Computed values

| formula | symmetry | case | measured | theory | remark | result |
|---|---|---|---|---|---|---|
| Ba3NaNb2O9 | P-3m1 | - | - | DFT (PBEsol) | - | lattice parameter a 5.851 Å; lattice parameter c 7.261 Å |
| Fe3Ni5 | Cmmm | Pd substituting for Ni (site 2 of 3), 1 in 20 | - | DFT (PBEsol) | - | lattice parameter a 7.033 Å; cell parameter along the b axis 7.060 Å; lattice parameter c 3.501 Å; ⟨d⟩ from the doped site to its 12 NNs 2.533 Å; volume change per atom 1.467 % |
| CuNiSb2Sr2 | P-6m2 | Al_Ni, 1/4 substitution | - | r2SCAN meta-GGA | - | lattice parameter a 4.454 Å; lattice parameter c 9.117 Å; ⟨d⟩ from the doped site to its 3 NNs 2.681 Å; volume change per atom 1.376 % |
| Si8Ge5Sn3 | P3m1 | Ga substituting for Si (site 5 of 8), 1 in 24 | - | r2SCAN meta-GGA | - | lattice parameter a 4.025 Å; lattice parameter c 26.78 Å; ⟨d⟩ from the doped site to its 4 NNs 2.448 Å; volume change per atom 0.190 % |
| Pd3Te2 | R32 | - | Pd3Te2 (Rh3Te2 type, Cmcm): density = 9.87 g/cm³ (X-ray density, X-ray diffraction) | r2SCAN meta-GGA | - | lattice parameter a 6.796 Å; lattice parameter c 8.067 Å; ρ_calc 8.869 g/cm³; nearest-neighbor distance averaged over all atoms 2.682 Å; minimum atomic pair distance r_min 2.682 Å |
| Ba4Ca5 | I4/mmm | - | - | r2SCAN meta-GGA | - | lattice parameter a 12.40 Å; lattice parameter c 6.208 Å |
| LaPd6Y | P4/mmm | - | - | r2SCAN meta-GGA | - | lattice parameter a 4.157 Å; lattice parameter c 8.277 Å |
| Al5InSb6 | Pm | - | - | r2SCAN meta-GGA | - | lattice parameter a 7.633 Å; cell parameter along the b axis 4.419 Å; lattice parameter c 10.79 Å |
| CoTa3 | Pm-3n | Au_Co, 1/8 substitution | - | r2SCAN meta-GGA | - | lattice parameter a 5.072 Å; ⟨d⟩ from the doped site to its 12 NNs 2.897 Å; volume change per atom 1.302 % |
| As3Be4Rb | P4/mmm | - | - | r2SCAN meta-GGA | - | lattice parameter a 3.782 Å; lattice parameter c 10.07 Å |
| CaAu7 | Fm-3m | - | - | r2SCAN meta-GGA | - | lattice parameter a 8.383 Å |
| Co12P7Sc2 | P-6 | - | a = 8.973, c = 3.531 Å (X-ray diffraction) | DFT (PBEsol) | - | lattice parameter a 8.821 Å; lattice parameter c 3.472 Å |
| CuFePt6 | P4/mmm | Ga_Cu, 1/4 substitution | - | DFT (PBEsol) | - | lattice parameter a 3.860 Å; lattice parameter c 7.685 Å; ⟨d⟩ from the doped site to its 12 NNs 2.738 Å; volume change per atom 0.526 % |
| NNb2P | P63/mmc | Se_P, 12.5% Se substitution | - | DFT (PBEsol) | - | lattice parameter a 3.260 Å; lattice parameter c 11.49 Å; ⟨d⟩ from the doped site to its 6 NNs 2.671 Å; volume change per atom 1.126 % |
| Sb4S2SeTe3 | P1 | Cl substituting for Se, 1 in 4 | - | rVV10 | - | lattice parameter a 4.238 Å; cell parameter along the b axis 7.348 Å; lattice parameter c 10.10 Å; ⟨d⟩ from the doped site to its 6 NNs 3.239 Å; volume change per atom 1.492 % |
| In16PoS15Se8 | Cm | - | - | HSE06 hybrid DFT | - | lattice parameter a 14.94 Å; cell parameter along the b axis 14.95 Å; lattice parameter c 13.66 Å |
| Ag2O3 | Fdd2 | W substituting for Ag, 1 in 12 | - | r2SCAN meta-GGA | - | lattice parameter a 10.63 Å; cell parameter along the b axis 13.11 Å; lattice parameter c 3.645 Å; ⟨d⟩ from the doped site to its 4 NNs 1.919 Å; volume change per atom 1.595 % |
| MgO3V | Cmcm | Sb_V, 1/6 substitution | - | r2SCAN meta-GGA | - | lattice parameter a 5.275 Å; cell parameter along the b axis 10.22 Å; lattice parameter c 5.298 Å; avg. dopant–NN distance 1.864 Å; volume change per atom 3.029 % |
| InN6Sc2Y3 | P-3m1 | - | - | r2SCAN meta-GGA | - | lattice parameter a 3.353 Å; lattice parameter c 16.28 Å |
| TaZn3 | P4/mmm | Al_Zn (next to 4 Ta and 8 Zn), 1/24 substitution | - | r2SCAN meta-GGA | - | lattice parameter a 2.874 Å; lattice parameter c 7.178 Å; ⟨d⟩ from the doped site to its 12 NNs 2.781 Å; volume change per atom 0.428 % |
| LaPdRuY | F-43m | Ag_Ru, 1/8 substitution | - | r2SCAN meta-GGA | - | lattice parameter a 7.086 Å; ⟨d⟩ from the doped site to its 8 NNs 3.161 Å; volume change per atom 1.443 % |
| AsHf6Sb2 | - | (10-10)-cut slab, approximately 13 Å thick, indexed in the unit cell of the ordered structure | - | DFT (PBEsol) | - | lattice parameter a 3.802 Å; cell parameter along the b axis 7.463 Å; nearest-neighbor distance averaged over all atoms 2.766 Å; out-of-plane distance between the outermost atoms 11.04 Å |
| Ge7Ni12Pt2 | P-6 | Si_Ge (site 1 of 3), 1/14 substitution | - | r2SCAN meta-GGA | - | lattice parameter a 10.04 Å; lattice parameter c 2.928 Å; ⟨d⟩ from the doped site to its 9 NNs 2.392 Å; volume change per atom -0.490 % |
| Al3CePd2 | P6/mmm | Si_Al, 5.56% Si substitution | - | DFT (PBEsol) | - | lattice parameter a 5.373 Å; lattice parameter c 4.194 Å; ⟨d⟩ from the doped site to its 8 NNs 2.631 Å; volume change per atom -0.491 % |
| Nb2Ir9Rh | P4/mmm | - | - | DFT (PBEsol) | - | lattice parameter a 3.860 Å; lattice parameter c 11.60 Å |
| NiO3Pt | R-3 | Cl_O, 1/24 substitution | - | r2SCAN meta-GGA | not the ground state | lattice parameter a 5.185 Å; lattice parameter c 13.87 Å; ⟨d⟩ from the doped site to its 4 NNs 2.290 Å; volume change per atom 2.927 % |
| hexagonal Fe3Ge | - | Ni_Fe, 16.7% Ni substitution | - | r2SCAN meta-GGA | - | lattice parameter a 5.147 Å; lattice parameter c 4.188 Å; ⟨d⟩ from the doped site to its 12 NNs 2.577 Å; volume change per atom -1.407 % |
| Mn4SnO8 | C2/m | - | - | r2SCAN meta-GGA | not the ground state | lattice parameter a 10.13 Å; cell parameter along the b axis 5.631 Å; lattice parameter c 5.527 Å |
| Fe2NiSe4 | - | (001)-cut slab, around 10 Å in thickness | - | DFT (PBEsol) | - | lattice parameter a 3.473 Å; cell parameter along the b axis 12.05 Å; nearest-neighbor distance averaged over all atoms 2.304 Å; out-of-plane distance between the outermost atoms 9.958 Å |
| B2CoO6Sn | R-3 | Sb_Sn, 1/4 substitution | - | r2SCAN meta-GGA | - | lattice parameter a 4.742 Å; lattice parameter c 14.97 Å; ⟨d⟩ from the doped site to its 6 NNs 2.155 Å; volume change per atom 1.195 % |
| B6CrHf2 | P6/mmm | - | - | DFT (PBEsol) | - | lattice parameter a 5.317 Å; lattice parameter c 3.348 Å; ρ_calc 9.600 g/cm³; nearest-neighbor distance averaged over all atoms 1.976 Å; minimum atomic pair distance r_min 1.745 Å |
| ZrSn2S2Se4 | - | P substituting for Se (site 4 of 4) in a sheet, 1 in 12 | - | r2SCAN meta-GGA | - | lattice parameter a 3.707 Å; cell parameter along the b axis 20.04 Å; out-of-plane distance between the outermost atoms 3.404 Å; ⟨d⟩ from the doped site to its 3 NNs 2.557 Å; ΔA_atom/A_atom -0.457 % |